Experimentally, CaAl2O4 (P21/c) has a volume of 12.76 Å³/atom (diffraction). At the r2SCAN level, calcium monoaluminate in P21/m, No. 11 shows a volume of 10.3 Å³ per atom.
According to r²SCAN with HSE06 band edges, a substitutional oxygen impurity at the nitrogen site in Ba2Si5N8 in Pmn21, No. 31 (2a (0, 0.8, 0.84)) has a transition level above valence band (+1/0) of 3.94 eV and a transition level below conduction band (+1/0) of 0.19 eV.
At the r2SCAN level, the (001) surface of Mg9InBi2 in P4/mmm, No. 123 (outermost layer MgBi, subsurface 2 Mg) shows a work function of 3.87 eV.
At the r²SCAN with HSE06 band edges level, a substitutional aluminum impurity at the germanium site in cubic indium digermanate (Δμ at the growth limit of lowest defect ΔH_f) shows a formation energy with Fermi level in mid gap of 1.22 eV.
According to r²SCAN with HSE06 band edges, a substitutional fluorine impurity at the oxygen site in baghdadite (Ca3ZrSi2O9) (4e site at (0.34, 0.61, 0.02), most favorable growth conditions for the defect) has a formation energy with Fermi level at valence band top (charge +1) of -3.77 eV, a formation energy with Fermi level at valence band top (charge 0) of 1.54 eV and a formation energy with Fermi level at valence band top (charge -1) of 7.49 eV.
At the r2SCAN level, a neutral vacancy on the iridium sublattice in Y2Ir3Ge5 in Ibam, No. 72 (under Ir-rich growth conditions, 4a site at x = 0, y = 0, z = 0.25) shows a defect formation energy of 1.29 eV.
According to r2SCAN, the (101) surface of infinite-layer SrCuO2 in P4/mmm, No. 123 (outermost layer half a layer of O, subsurface SrCuO) has a surface energy of 1.10 J/m².
According to HSE06, the (10-11) surface of gadolinium(III) hydride in P-3c1, No. 165 (outermost layer 2 H, subsurface H and Gd, from the bulk band edges) has an ionization potential of 4.35 eV.
At the DD-RSH-CAM level, a substitutional antimony impurity at the tin site in MgSn2O5 in Cmcm, No. 63 (remark: further charges may be stable) shows a transition level above valence band (+1/0) of 5.18 eV and a transition level below conduction band (+1/0) of 0.05 eV.
According to HSE06, Bi vacancy in Ag3BiS3 in P21/c has a transition level above valence band (-1/-3) of 1.44 eV and a transition level below conduction band (-1/-3) of 0.44 eV.
According to DD-RSH-CAM, Sb vacancy in Ba2LaSbO6 in R-3 has a transition level above valence band (-1/-3) of 3.31 eV, a transition level below conduction band (-1/-3) of 3.92 eV, a transition level above valence band (-3/-5) of 3.57 eV and a transition level below conduction band (-3/-5) of 3.67 eV.
According to r2SCAN, the (112) surface of Ba3SrF8 in I4/mmm, No. 139 (outermost layer F, subsurface 3 F) has a filled surface states above valence top of 0.25 eV and a tensile surface stress averaged over directions of 0.9 N/m.
According to r2SCAN, a dilute Ta impurity in D023-ZrGa3 (remark: it replaces Zr) has a heat of solution at saturation of 0.42 eV and a change of volume of -6.2 Å³ per solute atom.
According to HSE06, N on Si's site next to Se on Si's site in diamond cubic Si in Fd-3m has a binding energy (positive if they attract) (N_Si(0) + Se_Si(+1) → N_Si–Se_Si(+1)) of 2.54 eV and a binding energy (positive if they attract) (N_Si(0) + Se_Si(0) → N_Si–Se_Si(0)) of 2.38 eV.
According to r2SCAN, the (10-11) surface of CaLa5In3 in P-62m (ending in Ca over LaIn and, on the other side, ending in In over La) has a mean surface energy of 0.89 J/m² and a mean tensile surface stress averaged over directions of 0.7 N/m.
At the HSE06 level, a hydrogen interstitial defect in rutile germanium(IV) oxide in P42/mnm, No. 136 (remark: shallow levels aren't counted) shows an only stable charge of 1 e.
At the r²SCAN with HSE06 band edges level, a substitutional lithium impurity at the magnesium site in AgMg2GaS4 in I-42m, No. 121 (remark: further charges may be stable) shows an emission width at 300 K (electron capture at charge 0) of 0.32 eV.
According to r2SCAN, the (10-11) surface of CaZnGe in P-6m2 (ending in half a plane of Zn over Ca and ZnGe) has a work function of 3.11 eV.
At the HSE06 level, diffusion of the Al(Hf)-V(Hf) complex in polar orthorhombic hafnium(IV) oxide (5- charge state) (remark: The guest and the vacancy have formal charges of one sign, so they may repel, and be kept together only by the definition) shows a migration barrier (along [0 0 1]) of 2.29 eV and a top of the highest hop in which the guest moves of 1.31 eV.
At the HSE06 level, diffusion of the Zr(In)-V(In) complex in indium monophosphide (2- charge state) shows a migration barrier (in all three dimensions) of 1.69 eV and a top of the highest hop in which the guest moves of 0.87 eV.
According to r2SCAN, the (001) surface of Sr3Pd2Sn4 in C2/m, No. 12 (outermost layer Sn, subsurface Sr) has a work function of 2.90 eV.
At the r2SCAN level, the (010) surface of Y4Ni6Al23 in C2/m, No. 12 (outermost layer Y4Ni6Al23, subsurface Y4Ni6Al23) shows an outer atoms move out from slab middle (Y) of 0.00 Å and an outer atoms move out from slab middle (Ni) of -0.11 Å.
According to HSE06, Zn(i) diffusion in hexagonal lanthanum sesquioxide (2+ charge state) (remark: The lowest form's or the saddle's largest moves, in the smaller cell and then in HSE06, add up to over 0.8 Å, so HSE06's value is less sure; this method missed its lab check) has a migration barrier (within the (0 0 1) plane) of 0.27 eV.
According to r²SCAN with HSE06 band edges, Cu vacancy in CuAlCl4 in P-42c (in the growth that favours it most) (remark: further charges may be stable) has a formation energy with Fermi level in mid gap of -0.68 eV.
According to r2SCAN, the (10-10) surface of BaIr2O6 in P-31m, No. 162 (outermost layer half a layer of Ir, subsurface half a layer of O, half a layer of O, half a layer of Ir and BaO2) has a work function of 5.89 eV.
At the r²SCAN+rVV10 with HSE06 band edges level, a substitutional nickel impurity at the zinc site in CdZnSe2 in P-4m2, No. 115 shows a zero phonon line (electron capture at charge +1) of 1.66 eV, a relaxation energy (electron capture at charge +1) of 0.23 eV, a mean phonon energy (electron capture at charge +1) of 20 meV, a lower bound on the Huang Rhys factor (electron capture at charge +1) of 11.7, a classical barrier to nonradiative capture (electron capture at charge +1) of 2.15 eV and an emission peak if radiative (electron capture at charge +1) of 1.42 eV.
According to r2SCAN, the (001) surface of Sr2MnO3Cl in P4/nmm, No. 129 (outermost layer Cl, subsurface Sr) has a surface energy of 0.10 J/m².
At the r²SCAN with HSE06 band edges level, P on Si's site in Ca2SiB2O7 in P-421m shows a unpaired electrons (charge +1) of 0.00, a unpaired electrons (charge -1) of 0.00, a unpaired electrons (charge -2) of 1 and a unpaired electrons (charge -3) of 0.00.
At the r2SCAN level, a neutral vacancy on the silicon sublattice in silicon diphosphate in P63/m, No. 176 (Si-rich limit) shows a defect formation energy of 17.10 eV.
At the HSE06 level, nickel phosphorus triselenide in R-3, No. 148 shows a calculated layer band gap of 2.59 eV.
According to r2SCAN, a substitutional boron impurity at the magnesium site paired with a substitutional nitrogen impurity at the oxygen site in magnesium monoxide (remark: B_Mg–N_O(+4) has rearranged away from the named sites; B_Mg–N_O(+4) may not be converged) has a metastable transition level above valence band (+4/+3) of 0.34 eV.
At the r2SCAN level, a neutral B vacancy in Al2B24C in Pnn2 (site 4c at 0.08 0.33 0.66, B-rich) (remark: Another defect let the crystal relax to a form that is 3 meV per atom lower, so the crystal may be unstable, though in a metal so small a gain may come from the sampling of k-points) shows a defect formation energy of -3.77 eV.